Ga$_{2}$Al$_{3}$N$_{5}$ (I4/mmm, no. 139) / DD-RSH-CAM / computed width of the largest electronic gap close to E$_{F}$ 4.235 eV / computed ε(lowest unoccupied) − ε(highest occupied) 4.235 eV [experimental value: Al0.6Ga0.4N (alloy, wurtzite, P63mc): band gap = 4.72 eV (film, 295 K, optical transmission)]
CrCo$_{3}$(0001) (P6$_{3}$/mmc, no. 194), 3.9 Å film / PBEsol (remark: doubtful) / magnetization M 0.5 μB per atom
CaNi2SiAs (I4mm), (100) surface, 4.0 Å film / r²SCAN+rVV10 / electronic DOS in a window of about ±0.2 eV centered on the Fermi energy 0.687 states/eV per atom
TaMo$_{3}$Se$_{4}$S$_{2}$Te$_{2}$ (Cm, no. 8) / rev-vdW-DF2 (remark: doubtful: it includes the strain energy of another functional's geometry) / formation energy from the elements -0.6 eV/atom
Ca$_{2}$PtAu(110) (P4/mmm, no. 123), 5.0 Å film / optB88-vdW (remark: doubtful: it includes the strain energy of another functional's geometry) / surface energy σ 0.8 J m⁻²
ZrTi$_{3}$Pd$_{12}$ (P-3m1, no. 164) / SevenNet-l3i5 (machine-learned potential) / bulk modulus B$_{0}$ 176 GPa
W2Mo3S2Se8, sheet / r²SCAN / ionization energy 5.6 eV
SrNiAl2 (Cmcm), (001) surface, 10.7 Å film / HSE06 (remark: doubtful) / electronic DOS in a window of about ±0.2 eV centered on the Fermi energy 0.445 states/eV per atom
Sn$_{2}$PbTeO$_{4}$Br$_{2}$ (Amm2, no. 38) / PBEsol / mean electronic dielectric constant ε$_{∞}$ 7.282 / static refractive index n(0) averaged over directions 2.699
Na$_{4}$UO$_{5}$(001) (I4/m, no. 87), 9.2 Å film / SevenNet-0 (machine-learned potential) / surface energy σ 0.4 J m⁻²
AcSCl(110) (F-43m, no. 216), 17.2 Å film / HSE06 / computed VBM–CBM gap 4.2 eV
La$_{2}$AsSe(001) (I4$_{1}$/amd, no. 141), 6.1 Å film / MS1 / computed VBM–CBM gap 0.0 eV
LaLu$_{3}$O$_{6}$ (Cm, no. 8) / r²SCAN / formation energy from the elements -3.7 eV/atom
Fe$_{2}$RhPd (P4/mmm, no. 123), In substitutional on Pd (In$_{Pd}$), 1 in 8 / PBEsol / unit-cell parameter a 2.695 angstrom / c-axis lattice parameter 7.166 angstrom / average distance from the dopant site to its 12 nearest neighbors 2.715 angstrom / volume change per atom 0.943 %
Ba$_{3}$SrMg$_{8}$ (P3m1, no. 156) / r²SCAN / unit-cell parameter a 6.614 angstrom / c-axis lattice parameter 10.54 angstrom
Hf$_{3}$S$_{3}$Se$_{2}$Te (Cm, no. 8), two-dimensional crystal, 1 layer / HSE06+D3 / ionization energy 5.5 eV
AuBiTe(001) (P2$_{1}$3, no. 198), 6.9 Å film / HSE12s / computed direct band gap 0.834 eV
SrCaCu2P2 (P-3m1) / r²SCAN / electronic DOS in a window of about ±0.4 eV centered on the Fermi energy 0.143 states/eV per atom
Cs$_{2}$AuCuSe$_{2}$ (C2/m, no. 12) / PET-OMAD-S (machine-learned potential) / lowest zone-center optical phonon frequency (negative if imaginary) 25.23 cm-1
Pd$_{2}$SnSe$_{3}$ (P-3, no. 147), neutral He at an interstitial site (He$_{i}$), 36-atom cell, from the pure elements / r²SCAN / energy of formation 0.8 eV
Ta$_{2}$Nb$_{6}$AsP$_{7}$ (Pm, no. 6) / r²SCAN / unit-cell parameter a 6.696 angstrom / b-axis lattice constant 3.345 angstrom / c-axis lattice parameter 11.97 angstrom
Au$_{7}$Sb$_{3}$ (C2/m, no. 12) / r²SCAN-L (remark: doubtful: it includes the strain energy of another functional's geometry) / formation energy from the elements 0.1 eV/atom
Ir$_{2}$Rh(101) (P4/mmm, no. 123), 10.5 Å film / r²SCAN+SOC (remark: doubtful: it includes the strain energy of another functional's geometry) / surface energy σ 2.8 J m⁻²
Mn2Au3Al (P4mm), Pt substituting for Au (next to 4 Al, 1 Au and 5 Mn), 1 in 12 / PET-OMat-S (machine-learned potential) / substitution energy -1.0 eV
Cd$_{5}$HgTe$_{6}$ (C2, no. 5) / MACE-MPA-0 (machine-learned potential) / volume per atom 37 A^3/atom
GaAl$_{4}$N$_{5}$ (Immm, no. 71) / LDA / conduction-band effective mass 0.52 m_0
GaB$_{4}$P$_{5}$ (R3m, no. 160), neutral H at an interstitial site (H$_{i}$), 30-atom cell / LDA / electronic DOS in a window of about ±0.4 eV centered on the Fermi energy 0.095 states/eV per atom
zircon-type ZrSiO$_{4}$, Be substitutional on Si (Be$_{Si}$), 12.5% Be / HSE06 / computed width of the largest electronic gap close to E$_{F}$ 4.736 eV / computed ε(lowest unoccupied) − ε(highest occupied) 0.000 eV / net magnetic moment of the simulation cell (spin only) 2 μ_B / highest spin magnetic moment among all atomic sites 0.382 μ_B [experimental value: undoped ZrSiO4 (body-centred tetragonal, I41/amd): band gap = 6.5 eV (approximate experimental value)]
V$_{3}$RuRh$_{4}$ (Amm2, no. 38), neutral vacant vanadium site (Va$_{V}$) (site 1 of 3), 32-atom cell / PBEsol / electronic DOS in a window of about ±0.4 eV centered on the Fermi energy 1.034 states/eV per atom / spin polarisation near the Fermi level -0.11 % / net magnetic moment of the simulation cell (spin only) 0.928 μ_B / highest spin magnetic moment among all atomic sites 0.317 μ_B
TiTa$_{8}$ (I4/mmm, no. 139) / EAM (force field) / lowest zone-center optical phonon frequency (negative if imaginary) 64.96 cm-1
Ti3Se4 (C2/m), (010) surface, 8.7 Å film / PBEsol / electronic DOS in a window of about ±0.2 eV centered on the Fermi energy 0.867 states/eV per atom
MgV$_{2}$O$_{2}$F$_{8}$ (C2/m, no. 12), two-dimensional crystal, 2 layers / rVV10 / cleaving energy 0.2 J m⁻²